Computed values

monoclinic Na₂ZnGe₂S₆ in Cc; PBE (remark: it relaxed far from the starting structure); lattice constant a: 7.460 angstrom; lattice parameter b: 12.581 angstrom; c lattice constant: 11.813 angstrom; unit cell parameter beta: 103.12 deg
hexagonal lead tantalum selenide PbTaSe₂ in P-6m2; B3LYP; Debye temperature TD: 195 K [measured: Debye temperature 144 K (single crystal, calorimetric, low-temperature heat capacity)]
B1 silver monobromide; PBE0; B0: 39 GPa [measured: bulk modulus 40.5 GPa]
rocksalt burnt lime; r²SCAN0; elastic stiffness constant C33: 242 GPa; elastic stiffness constant C44: 83.0 GPa; elastic stiffness constant C66: 83.0 GPa [measured: C44 80 GPa (Brillouin scattering)]
B2 iron monoaluminide; AM05; lattice constant a: 2.845 angstrom [measured: a = 2.903 Å (CsCl type)]
rutile-type nickelous fluoride; vdW-DF3-opt2; E_f: -1.79 eV atom⁻¹ [measured: formation enthalpy -651.4 kJ/mol (298 K)]
Fe2(SeO3)3 in P63/m; r²SCAN+U; lattice constant a: 7.942 angstrom; c lattice constant: 7.371 angstrom [measured: a = 7.872, c = 7.326 Å (293 K, diffraction)]
spinel cobaltosic oxide; vdW-DF-cx; E_f: -1.12 eV atom⁻¹ [measured: formation enthalpy -910 kJ/mol (298 K)]
K2Hg(CN)4 in Fd-3m; BEEF-vdW; theoretical band gap: 5.73 eV
copper(II) aluminate spinel; HSEsol; volume: 9.2 A^3/atom [measured: volume 9.33 Å³/atom (diffraction)]
orthorhombic CrCl₂ (chromium dichloride) in Pnnm; PBE+U; spin moment per Cr atom: 3.45 μ_B [measured: ordered moment 3.86 μB (distorted rutile, for Cr)]
hexagonal nickel molybdenum oxide Ni₂Mo₃O₈ in P6₃mc; BEEF-vdW; volume: 11.2 A^3/atom
CoBr2 in P-3m1; r²SCAN+U+rVV10; spin moment per Co atom: 2.67 μ_B [measured: ordered moment 2.8 μB (for Co, neutron diffraction)]
zircon gadolinium orthovanadate; r²SCANh; lattice constant a: 7.202 angstrom; c lattice constant: 6.330 angstrom [measured: a = 7.211, c = 6.35 Å (zircon type, X-ray diffraction)]
USi2 in I41/amd; BEEF-vdW; E_f: -0.42 eV atom⁻¹ [measured: formation enthalpy -131 kJ/mol (direct-reaction calorimetry)]
tetragonal Fe₂As (diiron arsenide) in P4/nmm; r²SCAN+D3; volume: 13.7 A^3/atom [measured: volume 13.10 Å³/atom (diffraction)]
1T-hafnium(IV) telluride; optB86b-vdW; volume: 29.8 A^3/atom
hexagonal barium vanadium oxide BaV₆O₁₁ in P6₃/mmc; BEEF-vdW; E_f: -2.46 eV atom⁻¹
CsCl-type TmCd in Pm-3m; rVV10; elastic stiffness constant C33: 79.2 GPa; elastic stiffness constant C44: 44.4 GPa; elastic stiffness constant C66: 44.4 GPa
fluorite uranous oxide; B3LYP; volume: 14.0 A^3/atom [measured: volume 13.63 Å³/atom (diffraction)]
OsSb2 in Pnnm; optB88-vdW; lattice constant a: 6.015 angstrom; lattice parameter b: 6.777 angstrom; c lattice constant: 3.271 angstrom [measured: a = 5.938, b = 6.696, c = 3.204 Å (298 K, diffraction, on the paper's own axes)]
Be2(BO3)(OH) in Pbca; PBE; ε∞: 2.61
orthorhombic Y-Ni-Al compound YNiAl₂ in Cmcm; r2SCAN; volume: 17.7 A^3/atom
orthorhombic perovskite silver metaniobate in Pbcm; BEEF-vdW; E_f: -1.88 eV atom⁻¹
wakefieldite (yttrium vanadate); HSEsol; theoretical direct band gap: 4.58 eV [measured: band gap 3.8 eV (zircon, single crystal, optical absorption and reflectance)]
Ca2Ge in Pnma, on the r2SCAN structure; G0W0@r²SCAN; theoretical direct band gap: 0.95 eV
GdPdBi in F-43m; HSE06 (remark: in its own antiferromagnetic order); magnetic moment: 0.00 μ_B/atom
EuF2 in Fm-3m; LDA; long-wavelength transverse optical (TO) phonon frequency: 196 cm^-1 [measured: zone-centre TO phonon 203 cm⁻¹ (fluorite, 80 K)]
monoclinic CsBa₂SnS₄Cl in P2₁/c, based on the r²SCAN-rVV10 crystal structure; DD-RSH-CAM with spin-orbit coupling; theoretical direct band gap: 4.72 eV
barite (barium sulphate); vdW-DF3-opt2; elastic stiffness constant C33: 113 GPa; elastic stiffness constant C44: 6.5 GPa; elastic stiffness constant C66: 26.4 GPa
β-silver orthomolybdate; r²SCAN+rVV10; volume: 14.1 A^3/atom [measured: volume 14.45 Å³/atom (298 K, diffraction)]
berndtite (stannic sulfide) in P-3m1, based on the r²SCAN-rVV10 crystal structure; HSE06 with spin-orbit coupling; theoretical band gap: 2.32 eV [measured: band gap 2.28 eV (single crystal, XPS and inverse photoemission)]